According to DFT (PBEsol), monoclinic Bi4 Mg1 O12 Zn1 in Pm (+0.8% biaxial strain in the (001) plane) has a volume per atom of 13.5 Å³/atom. At the vdW-DF-cx level, orthorhombic Ge2 Pt1 Te3 in Immm shows a volume per atom of 24.3 Å³/atom. At the WC level, hexagonal Ba2 H3 N1 O6 in P-62m (+2.4% biaxial strain in the (0001) plane) shows a volume per atom of 13.2 Å³/atom. When unstrained Ba2 H3 N1 O6 (P-62m) is measured, the volume is 13.09 Å³/atom (150 K, diffraction). According to r2SCAN+rVV10, GeBi3SbS7 in P3m1 has a volume per atom of 24.7 Å³/atom. At the DFT (PBEsol) level, monoclinic Na1 Sb2 Se4 Tl1 in C2/m shows a volume per atom of 26.5 Å³/atom. According to DFT (PBE), trigonal C6 Si5 Sn1 in P3m1 has a volume per atom of 11.4 Å³/atom. According to PET-OMat-S (machine-learned potential), PtNi4 in R-3m (-2% biaxial strain in the (0001) plane) has a volume per atom of 11.7 Å³/atom. According to MACE-MPA-0 (machine-learned potential), orthorhombic Mg3 O5 Zn2 in Immm has a volume per atom of 9.9 Å³/atom. According to DFT (PBEsol), tetragonal Bi1 Li2 Nb1 O6 in P4/m has a volume per atom of 12.1 Å³/atom. At the DFT-LDA level, ferruccite (NaBF4) in Cmcm (+1% biaxial strain in the (001) plane) shows a volume per atom of 10.7 Å³/atom. Experimentally, unstrained NaBF4 (Cmcm) has a volume of 12.11 Å³/atom (diffraction). According to PBE+D3(BJ), CdSnPSb in R3m has a volume per atom of 30.0 Å³/atom. According to PET-OMat-S (machine-learned potential), Rb2TiF6 in P-3m1 has a volume per atom of 17.2 Å³/atom. At the PBE+D3(BJ) level, hcp Zn in P63/mmc shows a volume per atom of 14.4 Å³/atom. In experiments on Zn (P63/mmc), the volume is 15.21 Å³/atom (diffraction). At the CHGNet 0.3.0 (machine-learned potential) level, rhombohedral Ca1 O2 Sr1 in R-3m (at 6 GPa) shows a volume per atom of 15.0 Å³/atom. At the DFT (PBE) level, CaPbZr2O6 in Pmm2 shows a volume per atom of 14.8 Å³/atom. At the DFT (PBEsol) level, In2AlNSb2 in Cm shows a volume per atom of 24.9 Å³/atom. At the GFN1-xTB (tight binding) level, orthorhombic Co1 Ni3 Si8 in Cmmm shows a volume per atom of 14.5 Å³/atom. According to PBE+D3(BJ), trigonal Mo1 Nb1 S1 Se3 in P3m1 (-3% biaxial strain in the (0001) plane) has a volume per atom of 18.8 Å³/atom. According to DFT (PBEsol), monoclinic Mo1 Nb1 Si6 Ti1 in P2 (+1.5% biaxial strain in the (001) plane) has a volume per atom of 14.1 Å³/atom. At the rev-vdW-DF2 level, In2TeSe in P-6m2 (+1.5% biaxial strain in the (0001) plane) shows a volume per atom of 33.8 Å³/atom. According to DFT-LDA, orthorhombic O5 Ta2 in Pbam has a volume per atom of 16.4 Å³/atom. Experiment gives O5 Ta2 (Pmmm) a volume of 12.73 Å³/atom (diffraction). According to DFT (PBEsol), W2MoSi6 in C222 (+2% biaxial strain in the (001) plane) has a volume per atom of 13.7 Å³/atom. At the PET-OMat-S (machine-learned potential) level, Zn2SbBr in P3m1 shows a volume per atom of 30.8 Å³/atom. At the vdW-DF level, cubic Hg1 O3 Ta1 in Pm-3m shows a volume per atom of 13.4 Å³/atom.